Calculated properties

Formula	Symmetry	System	Functional	Remark	Result	measured
W5Ta	Cmmm	-	EAM (force field)	-	Hill-averaged shear modulus GH 137.5 GPa; modulus of elasticity (Hill average) 355.8 GPa	-
CdMnSe2	Cm	+1.6% biaxial strain in the (010) plane	PBEsol	-	distance from Se to its farthest first-shell neighbor 2.652 Å; strain perpendicular to the (010) plane -1.776 %	-
PtHgIn	P3m1	P3m1 order with 67% unlike pairs	PBEsol	-	electronic density of states near the Fermi level (within about 0.4 eV) 0.392 states/eV per atom	-
TaV2W3	Cmmm	+1.5% uniaxial strain along [100]	PBE	-	electronic density of states near the Fermi level (within about 0.2 eV) 0.765 states/eV per atom	-
GaBP2	R3m	-	PBEsol	without LO-TO splitting	highest-frequency Γ mode without LO–TO splitting 722 cm^-1	-
GaAlAsSb	Pmm2	-3% biaxial strain in the (001) plane	SevenNet-0+D3(BJ) (machine-learned potential)	-	cell volume per atom 25.0 Å3/atom	-
anatase TiO2	I41/amd	+1% biaxial strain in the (110) plane	RPBE	-	cell volume per atom 12.0 Å3/atom	unstrained TiO2 (I41/amd): volume 11.36 Å³/atom (diffraction)
RhCo4Ni	P3m1	at 6 GPa	PET-OMat-S (machine-learned potential)	-	cell volume per atom 11.2 Å3/atom	-
SnSiGe2	R3m	+1% biaxial strain in the (10-10) plane	GFN1-xTB (tight binding)	-	energy relative to the unstrained structure 1.804 meV/atom; half-trace of the in-plane stress tensor (compression negative) 1.110 GPa	-
MgSc2Si2	P4mm	-	PET-OMAD-S+D3(BJ) (machine-learned potential)	without LO-TO splitting	highest-frequency Γ mode without LO–TO splitting 501 cm^-1	-
W2Mo2S7Se	Pm	-2.4% biaxial strain in the (001) plane	PBE+D3(BJ)	-	cell volume per atom 17.0 Å3/atom	-
RuCoPtSi6	I4mm	-	PET-OMat-S (machine-learned potential)	-	single-crystal elastic constant C44 46.77 GPa	-
anatase-type ZrO2	I41/amd	-	GW (G₀W₀@PBE)	-	theoretical lowest direct band-gap energy E_dir 5.959 eV	ZrO2 (monoclinic, P21/c): smallest direct gap 5.3 eV (electron energy loss spectroscopy)
galena (lead monosulfide)	Fm-3m	+1% biaxial strain in the (001) plane	PBE	without LO-TO splitting	highest-frequency Γ mode without LO–TO splitting 52 cm^-1	unstrained PbS (Fm-3m): highest zone-centre phonon 65.04 cm⁻¹ (300 K, zone-centre TO phonon)
FePTe3	-	sheet, +4% uniaxial strain in its plane, at right angles to a shortest lattice vector, other dimensions held	WC	-	workfunction 4.73 eV	-
cubic cobaltosic oxide	-	-	PBEsol	-	D_calc 6.313 g/cm^3; mean nearest-neighbour (NN) spacing 1.897 Å; a-axis length 7.972 Å; average Co-site bond length (4 nearest neighbors) 1.899 Å	density 6 g/cm³, a = 8.11 Å (spinel)